DFT results

- Cu4In3ScO8 (P2/m): DFT (PBEsol) minimum optical phonon frequency ω_min at the Γ point (imaginary modes negative) 30.75 1/cm
- ordered GaTe0.75Se0.25 (P3m1), +0.75% (0001) biaxial strain: PBE+D3(BJ) energy relative to the unstrained structure 0.736 meV/atom, average in-plane stress (tensile positive) 0.639 GPa
- purple gold (AuAl2): DFT-LDA V/N 17.7 A^3/atom; vs lab value: volume 18.00 Å³/atom (diffraction)
- InScN2 (P3m1), on the lattice of InAlN2: DFT (PBEsol) ε_s 10.9
- MgTe (F-43m): DFT (PBEsol) G_H 11.65 GPa, Hill Young's modulus E_H 31.59 GPa, C11 45.73 GPa, C12 31.82 GPa, C44 16.47 GPa
- calcite-type GaBO3 (R-3c): DFT (PBE) a 4.632 Å, length of lattice vector c 14.43 Å, ρ_calc 4.775 g/cc, mean nearest-neighbour distance 1.514 Å, minimum first-shell coordination distance d_min of B 1.387 Å, longest B bond length in the first coordination shell 1.387 Å; vs lab value: a = 4.566, c = 14.176 Å (single crystal, 100 K, single-crystal X-ray diffraction)
- CdGe2Br6 (P-3m1): DFT-LDA (remark: without LO-TO splitting) maximum zone-center phonon frequency (no LO-TO splitting) 223 1/cm
- BAs (P63/mmc), -0.5% (0001) biaxial strain: DFT-LDA V/N 17.3 A^3/atom; vs lab value: unstrained BAs (F-43m): volume 13.63 Å³/atom (diffraction)
- SnSiC2 (P3m1): PET-MAD-S 1.6+D3(BJ) (machine-learned potential) C44 98.17 GPa
- AlBNP (P-6m2), at the lattice parameters of AlBNAs: PBE+D3(BJ) (remark: doubtful: the gap is so narrow that the bands may be crossed or inverted) computed minimum direct energy gap 0.491 eV
- Ti4NbN5 (C2/m): SevenNet-l3i5 (machine-learned potential) formation enthalpy -1.62 eV/atom
- CaSnZr2O6 (Pmm2): MACE-MPA-0 (machine-learned potential) (remark: doubtful: it relaxed to a cell whose proportions differ from the given one's by over 8%) formation enthalpy -2.94 eV/atom
- InGaPAs (R3m), +1% biaxial strain in the (0001) plane: PET-OMat-S (machine-learned potential) energy relative to the unstrained structure 1.925 meV/atom, average in-plane stress (tensile positive) 1.188 GPa
- Ca2MgPdCu (Imm2): DFT (PBEsol) ρ_calc 4.129 g/cc, mean nearest-neighbour distance 2.793 Å, a 4.387 Å, unit-cell parameter b 8.889 Å, length of lattice vector c 5.661 Å, ⟨d_NN⟩ (Cu site, 3-fold coordination) 2.649 Å
- Ga5AlAs6 (C222), -2% (001) biaxial strain: DFT (PBE) m_e* 0.03 m_e
- In2Ga5P2Sb5 (Cm): DFT (r2SCAN) (remark: doubtful: it includes the strain energy of another functional's geometry) formation enthalpy -0.25 eV/atom